TPSS run on RuO2 (P42/mnm), +2.25% shear strain between [100] and [001] finished: R at 589 nm = 46.97 %, index of refraction at 589 nm = 0.600, k (589 nm) = 1.402, index of refraction at 193 nm = 2.228, k (193 nm) = 1.244
DFT-PBEsol run on Rb2AuNiF6 (#225) finished: cell volume per atom = 15.1 Å³ per atom
PET-OMat-S+D3(BJ) (machine-learned potential) run on ordered Al0.5In0.25Ga0.25Se0.5S0.5 (#1) (remark: doubtful: it relaxed to a cell whose proportions differ from the given one's by over 8%) finished: cell volume per atom = 24.0 Å³ per atom
DFT-r2SCAN run on K2UO4 (#139) (remark: without LO-TO splitting) finished: highest phonon wavenumber at q = 0 (without LO–TO splitting) = 689 cm-1
SCAN+rVV10 run on Cd5Cu (#65) finished: calculated electronic band gap = 0.00 eV
WC run on RbLaO2 (R-3m) finished: average electron effective mass = 0.69 m_e
DFT-PBEsol run on Mo2Ag3Co3 (#38) finished: calculated electronic band gap = 0.00 eV
PET-OMAD-S (machine-learned potential) run on Nb6MoRu (#139), +3.6% shear strain between [110] and [001] finished: E_strain = 2.952 meV atom⁻¹, tangential stress = 1.596 GPa
vdW-DF-C09 run on RuCrSb2 (#26) finished: net magnetization = 0.72 μ_B/atom
DFT-r2SCAN run on CsAuO (Cmcm) finished: cell volume per atom = 30.8 Å³ per atom; vs observed: CsAuO (I4/mmm): volume 26.54 Å³/atom (diffraction)
TASK run on ordered Si0.5Ge0.5 (#187), +1.5% biaxial strain in the (10-10) plane, other dimensions held finished: average electron effective mass = 0.33 m_e
DFT-PBEsol run on FeB-type MnB (#62) finished: cell volume per atom = 8.1 Å³ per atom; vs observed: volume 8.59 Å³/atom (300 K, diffraction)